Simulation summary

formula  space group  case  functional  remark  result  experiment
In2Al2NAs3  R3m  -  PET-OMAD-S (machine-learned potential)  -  formation energy per atom -0.2 eV atom⁻¹  -
cubic caesium germanium bromide  -  -  DFT-LDA  -  average volume per atom 32 Å^3/atom  -
ordered CdSe0.5Te0.5  R-3m  -  r2SCAN meta-GGA  -  volumetric mass density 7.003 g/cm^3; mean distance to the closest neighbouring atom 2.915 angstrom; a-axis length 4.153 angstrom; c-axis lattice parameter 20.54 angstrom; mean bond length between the Cd site and its 6 nearest neighbours 2.948 angstrom  -
SbSBr  Pnma  +0.75% biaxial strain in the (001) plane  PBE+D3(BJ)  without LO-TO splitting  highest optical phonon frequency at Γ 314 1/cm  -
SnSi7  P3m1  -2% biaxial strain in the (0001) plane  DFT (PBEsol)  -  a-axis length 3.837 angstrom; c-axis lattice parameter 13.11 angstrom; volumetric mass density 3.132 g/cm^3; mean distance to the closest neighbouring atom 2.363 angstrom; shortest bond length from Sn to its first coordination sphere 2.489 angstrom; distance from Sn to its farthest first-shell neighbor 2.579 angstrom  -
CuGaSeTe  Cm  -  TPSS  -  DOS within ~0.4 eV of EF 0.435 states/eV per atom  -
ordered W0.75Mo0.25Se2  P-6m2  +1% [11-20] uniaxial strain  GFN1-xTB (tight binding)  doubtful  conduction-band effective mass 1.06 m₀  -
Fe2Pd  P-6m2  -  EAM (force field)  -  average volume per atom 13 Å^3/atom  -
wurtzite InN  P63mc  -  DFT (PBEsol)  without LO-TO splitting  highest optical phonon frequency at Γ 562 1/cm  InN (F-43m): highest zone-centre phonon = 457 cm⁻¹ (film, Raman scattering)
B20 cobalt monosilicide  P213  -  DFT (PBEsol)  -  lowest zone-center optical phonon frequency (negative if imaginary) 202.7 1/cm  -
ErNiAs  P63/mmc  -  DFT (PBE)  -  formation energy per atom -1.0 eV atom⁻¹  -
ordered In0.75Ga0.25S  P3m1  -  MACE-MPA-0+D3(BJ) (machine-learned potential)  -  bulk modulus K 33 GPa  -
ordered Sn0.5Si0.5O2  Cmmm  -  DFT (PBEsol)  -  bulk modulus K 243 GPa  -
Ga2Al2SbAs3  Amm2  +0.75% [010] uniaxial strain  HSE06 hybrid DFT  -  calculated direct band gap 1.157 eV  -
Zr3TaC4  R-3m  -  DFT (PBE)  -  formation energy per atom -0.9 eV atom⁻¹  -
Si2CGe  P3m1  -  DFT (PBEsol)  without LO-TO splitting  highest optical phonon frequency at Γ 705 1/cm  -
gallium(III) nitride  -  -  SCAN  -  calculated band gap 2.2 eV  band gap = 3.42 eV (wurtzite, 300 K)
Ba2Ag2CSe  P-6m2  under an applied pressure of 0.5 GPa  DFT (PBEsol)  -  a-axis length 4.346 angstrom; c-axis lattice parameter 8.843 angstrom; volumetric mass density 6.674 g/cm^3; mean distance to the closest neighbouring atom 2.715 angstrom; shortest bond length from C to its first coordination sphere 2.509 angstrom; distance from C to its farthest first-shell neighbor 2.509 angstrom  -
beta-tin(II) selenide  -  (010) in-plane biaxial strain of -2%  DFT-LDA  -  lowest zone-center optical phonon frequency (negative if imaginary) 31.77 1/cm  -
ZrTaNbN3  Imm2  +2.4% equibiaxial strain in (001), other strain components zero  r2SCAN meta-GGA  -  DOS within ~0.2 eV of EF 0.348 states/eV per atom; strain energy 26.26 meV atom⁻¹; mean biaxial stress (tension positive) 15.16 GPa  -
CdCr3Ni8O16  P-4m2  -  PBE+U  -  calculated band gap on the k-point mesh, which may exceed the true gap (0 if below 0.1 eV) 0.00 eV  -
Zr3SSe5  -  isolated sheet, lattice fixed to that of Pt3SSe5  DFT (PBE)  -  calculated band gap 0.4 eV  -
Rb2Na2PBr  P4mm  -  PET-MAD-S 1.6 (machine-learned potential)  -  lowest zone-center optical phonon frequency (negative if imaginary) 50.39 1/cm  -
ThGeSe  I4/mmm  -2.4% [100] uniaxial strain  WC  -  DOS within ~0.2 eV of EF 0.179 states/eV per atom  -